In experiments on unstrained BaGe4O9 (P3), the volume is 13.17 Å³/atom (diffraction).
Q: What does DFT (r2SCAN) give for BaGe4O9 in P321, No. 150 (+1.6% (11-20) biaxial strain)?
A: The mean atomic volume is 13.6 Å³/atom.

Q: What does MACE-MPA-0 (machine-learned potential) give for Co7Ag in Fmm2, No. 42 (+3% (001) biaxial strain)?
A: The mean atomic volume is 12.2 Å³/atom.

Measurements on unstrained MgVO3 (Cmmm) find a volume of 13.88 Å³/atom (diffraction).
Q: What does DFT (r2SCAN) give for MgVO3 in Cmcm, No. 63 (+2.4% (100) biaxial strain)?
A: The mean atomic volume is 14.4 Å³/atom.

Experimentally, unstrained Sc3InN (Pm-3m) has a volume of 17.60 Å³/atom (diffraction).
Q: What does DFT (r2SCAN) give for antiperovskite Sc3InN in Pm-3m, No. 221 (-1.2% (111) biaxial strain)?
A: The mean atomic volume is 17.5 Å³/atom.

Q: What does DFT (r2SCAN) give for NbFe6Ge4Si2 in P6/mmm, No. 191 (remark: doubtful: this method may have relaxed the cell to another structure than the given one)?
A: The mean atomic volume is 13.3 Å³/atom.

In the lab, V2O5 (Pmmn) shows a volume of 12.91 Å³/atom (diffraction).
Q: What does DFT (r2SCAN) give for high-pressure δ-V2O5?
A: The mean atomic volume is 10.2 Å³/atom.

In the lab, unstrained La2Si2O7 (P-1) shows a volume of 13.17 Å³/atom (diffraction).
Task: estimate the DFT (PBEsol) result for H-type La2Si2O7 in P-1 (-1.5% uniaxial strain along [010]).
Answer: mean atomic volume 12.9 Å³/atom

As measured, unstrained AuSn4 (Aea2) has a volume of 24.84 Å³/atom (diffraction).
Q: What does SevenNet-l3i5 (machine-learned potential) give for η-AuSn4 in Ccce, No. 68 (uniaxial [100] strain of +3.6%)?
A: The mean atomic volume is 26.6 Å³/atom.

Measurements on IrSe2 (Pnma) find a volume of 19.35 Å³/atom (diffraction).
Q: What does TM give for IrSe2 in P42/mnm, No. 136?
A: The mean atomic volume is 20.5 Å³/atom.

Q: What does r2SCAN+D3(BJ) give for Mg2AgF5 in Cmcm, No. 63?
A: The mean atomic volume is 12.2 Å³/atom.

Q: What does rSCAN give for Au2ZnIn3 in Pn-3m, No. 224?
A: The mean atomic volume is 22.3 Å³/atom.

In experiments on GeF4 (I-43m) at ambient pressure, the volume is 16.50 Å³/atom (diffraction).
Q: What does rev-vdW-DF2 give for GeF4 in I-43m, No. 217 (at a pressure of 1 GPa) (remark: doubtful: two programs disagree under rev-vdW-DF2)?
A: The mean atomic volume is 14.7 Å³/atom.

Q: What does DFT (PBEsol) give for ordered Hf0.2Zr0.8N in I4/mmm, No. 139 (+1.5% (110) biaxial strain)?
A: The mean atomic volume is 12.0 Å³/atom.

In experiments on unstrained NbRu2Al (Fm-3m), the volume is 14.43 Å³/atom (diffraction).
Task: estimate the DFT (r2SCAN) result for NbRu2Al in P4/mmm, No. 123 (-0.5% (100) biaxial strain).
Answer: mean atomic volume 14.5 Å³/atom

Task: estimate the DFT (PBEsol) result for Chevrel-phase UMo6S8.
Answer: mean atomic volume 17.2 Å³/atom

Q: What does DFT (PBEsol) give for Zr2Ti4FeAs2 in Amm2, No. 38?
A: The mean atomic volume is 16.4 Å³/atom.

Q: What does DFT (r2SCAN) give for LaCoNb2O7Br in P4/mmm, No. 123 (+0.75% (001) biaxial strain)?
A: The mean atomic volume is 15.0 Å³/atom.

Task: estimate the rSCAN result for ZnSbP in P3m1, No. 156.
Answer: mean atomic volume 20.0 Å³/atom

Experimentally, FePt3 (Pm-3m) has a volume of 14.42 Å³/atom (diffraction).
Q: What does rVV10 give for FePt3 in P4/mmm, No. 123?
A: The mean atomic volume is 15.3 Å³/atom.

Q: What does MACE-MPA-0 (machine-learned potential) give for Ca2ZnSb2 in C2/m, No. 12 (+2% (010) biaxial strain)?
A: The mean atomic volume is 28.5 Å³/atom.

Task: estimate the DFT (r2SCAN) result for In5Ga2As2Sb5 in R3m, No. 160 (at a pressure of 1 GPa).
Answer: mean atomic volume 30.9 Å³/atom

As measured, C9H5N (P-1) at ambient pressure has a volume of 11.57 Å³/atom (173 K, diffraction).
Q: What does rVV10 give for C9H5N in P-1 (at 1 GPa)?
A: The mean atomic volume is 10.1 Å³/atom.

Q: What does DFT (PBEsol) give for ordered NbCoGe0.5Si0.5 in Pmc21, No. 26?
A: The mean atomic volume is 13.4 Å³/atom.

Q: What does MACE-MPA-0 (machine-learned potential) give for LiNbRhTl in F-43m?
A: The mean atomic volume is 16.3 Å³/atom.